First-principles data

Formula; Space group; Case; Method; Volume [Å³ per atom]; experiment
AlInP2; #115; biaxially strained by +0.5% in the (001) plane; GGA-PBE; 24; -
CN3NbW3; #8; biaxially strained by -3% in the (001) plane; GGA-PBE; 10; -
Al3Fe14Gd2; #166; -; PBE+U; 14; -
Cu2O; #224; -; MACE-MPA-0+D3(BJ) (machine-learned potential); 13; volume 12.96 Å³/atom (diffraction)
Te3MoO12; Im-3m; -; MACE-MPA-0 (machine-learned potential); 14; -
In4GaP4As; Imm2; -; GGA-PBE; 26; -
vacancy-ordered double perovskite Cs2TeCl6; Fm-3m; -0.5% uniaxial strain along [110]; LDA; 29; unstrained Cs2TeCl6 (Fm-3m): volume 31.65 Å³/atom (diffraction)
Tl2Ge2Cl3Br3; P-4m2; -; GGA-PBEsol; 29; -
BiGa4Sb3; #6; -; GGA-PBEsol; 29; -
AlGaInP3; #8; -; MACE-MPA-0 (machine-learned potential); 23; -
L12 Pt3In; Pm-3m; +0.8% biaxial strain in the (111) plane; LDA; 16; unstrained Pt3In (Pm-3m): volume 15.86 Å³/atom (diffraction)
Pt; -; -; PET-MAD-S 1.6 (machine-learned potential); 15; volume 15.09 Å³/atom (diffraction)
Ga3InN4; #156; -; GGA-PBEsol; 12; -
AgCrO2; #12; biaxially strained by -3% in the (100) plane; GGA-PBEsol; 11; unstrained AgCrO2 (R-3m): volume 11.90 Å³/atom (diffraction)
chalcopyrite CuInSe2; #122; -; PET-OMat-S (machine-learned potential); 25; volume 24.29 Å³/atom (diffraction)
InBSb2; Cm; -; MACE-MPA-0 (machine-learned potential); 23; -
GeO6Si2; #21; biaxially strained by -2% in the (001) plane; rigid-ion Morse (force field); 15; -
GePbCSn; P-4m2; -2.4% biaxial strain in the (001) plane; PBE+D3(BJ); 24; -
FeMn3Si4; #146; +1% uniaxial strain parallel to [0001]; MACE-MPA-0 (machine-learned potential); 12; -
In2AlAs2Sb; P3m1; -; r²SCAN; 29; -
TiNbO4; I-4m2; -0.8% biaxial strain in the (001) plane; CHGNet 0.3.0 (machine-learned potential); 13; -
cubic Mg2Sn; -; -; revTPSS; 26; volume 25.73 Å³/atom (diffraction)
Ga4SSe2Te; #156; -; r2SCAN+D4; 25; -
GeSn; #160; biaxially strained by +0.5% in the (0001) plane; PET-MAD-S 1.6 (machine-learned potential); 29; -